DFT results

Calculations on MgTaRu2 (Fm-3m) with r²SCAN (remark: without LO-TO splitting) yield a top zone-centre optical mode of 333 cm⁻¹.

With HSE06, we obtain for SnK2Br4 (C2/m, no. 12) (remark: without LO-TO splitting) a top zone-centre optical mode of 136 cm⁻¹.

Calculations on orthorhombic SnCaO3 with PBEsol (remark: without LO-TO splitting) yield a top zone-centre optical mode of 692 cm⁻¹.

Calculations on CuO (P42/mmc, no. 131) (+3% biaxial strain in the (100) plane) with PBEsol (remark: without LO-TO splitting) yield a top zone-centre optical mode of 487 cm⁻¹. As measured, unstrained CuO (monoclinic (tenorite), C2/c) has a highest zone-centre phonon of 625 cm⁻¹ (powder, 300 K, Raman spectroscopy).